We ran DFT-LDA on NbTa2Mo (space group F-43m) (on the lattice of NbW2Mo) (remark: doubtful) and found that its mean magnitude of the group velocity on the Fermi surface is 6.505 10⁵ m/s.
We ran PBEsol+SOC on TaPd intermetallic (space group P4/nmm) ((001) biaxial strain, ε = -3%) (remark: doubtful) and found that its mean magnitude of the group velocity on the Fermi surface is 4.160 10⁵ m/s.
We ran MS-B86bl on WTa intermetallic (space group Fd-3m) (with the lattice vectors of WMo) (remark: doubtful) and found that its mean magnitude of the group velocity on the Fermi surface is 7.569 10⁵ m/s.
When SrLaIr intermetallic (space group P3m1) is calculated with SOGGA (remark: doubtful), the mean magnitude of the group velocity on the Fermi surface is 3.338 10⁵ m/s and the unscreened plasma frequency along c is 2.357 eV.
When VNb2 intermetallic (space group P-3m1) is calculated with optB88-vdW (remark: doubtful), the mean magnitude of the group velocity on the Fermi surface is 2.908 10⁵ m/s.
We ran r²SCAN on RhPt3 intermetallic (space group P4/mmm) and found that its mean magnitude of the group velocity on the Fermi surface is 3.257 10⁵ m/s, its arithmetic mean of the Voigt and Reuss shear moduli is 75.42 GPa, its Hill Young's modulus E_H is 207.3 GPa, its elastic constant C11 is 379.4 GPa, its elastic constant C12 is 212.6 GPa and its elastic constant C13 is 234.2 GPa. Experimentally, RhPt3 (alloy, Fm-3m) has a Young's modulus of 201.3 GPa (compiled from Darling).
When L12 PtPd3 (space group Pm-3m) ((001) biaxial strain, ε = -1%) is calculated with optB86b-vdW (remark: doubtful), the mean magnitude of the group velocity on the Fermi surface is 2.550 10⁵ m/s.
When AgSn2 (space group Fm-3m) (-1.6% biaxial strain in the (111) plane) is calculated with GGA-PBEsol (remark: doubtful), the mean magnitude of the group velocity on the Fermi surface is 10.48 10⁵ m/s and the ΔE vs. the undeformed cell is -0.299 meV atom⁻¹.
We ran r²SCAN on RuIrGa2 intermetallic (space group Fm-3m) (remark: doubtful) and found that its mean magnitude of the group velocity on the Fermi surface is 8.646 10⁵ m/s.
We ran HSE12s on Ir3Ru intermetallic (space group Pm-3m) (remark: doubtful) and found that its mean magnitude of the group velocity on the Fermi surface is 7.955 10⁵ m/s.
When InBi intermetallic (space group P4/nmm) (under biaxial strain of +2.4% in the (001) plane, other dimensions fixed) is calculated with r²SCAN-L, the mean magnitude of the group velocity on the Fermi surface is 5.556 10⁵ m/s, the ΔE vs. the undeformed cell is 10.11 meV atom⁻¹ and the mean biaxial stress (tension positive) is 1.801 GPa.
We ran rVV10 on L12 Pt3Ag (space group Pm-3m) (-1.6% uniaxial strain along [001]) and found that its mean magnitude of the group velocity on the Fermi surface is 3.951 10⁵ m/s, its ΔE vs. the undeformed cell is 1.278 meV atom⁻¹ and its axial stress under uniaxial loading (tensile positive) is -1.445 GPa.
We ran SOGGA on PtZnAg2 intermetallic (space group P-6m2) (with the lattice vectors of PtAuAg2) (remark: doubtful) and found that its mean magnitude of the group velocity on the Fermi surface is 8.483 10⁵ m/s.
We ran r²SCAN on Rh2CuV (space group Fm-3m) and found that its mean magnitude of the group velocity on the Fermi surface is 2.867 10⁵ m/s.
We ran HSE on Mn2AlGe (manganese aluminum germanide) (space group I4mm) (uniaxially strained by +2% along [110]) and found that its mean magnitude of the group velocity on the Fermi surface is 3.661 10⁵ m/s, its ΔE vs. the undeformed cell is 4.715 meV atom⁻¹ and its axial stress under uniaxial loading (tensile positive) is 5.769 GPa.
We ran WC on V2MoFe intermetallic (space group Fm-3m) (remark: doubtful) and found that its mean magnitude of the group velocity on the Fermi surface is 2.291 10⁵ m/s.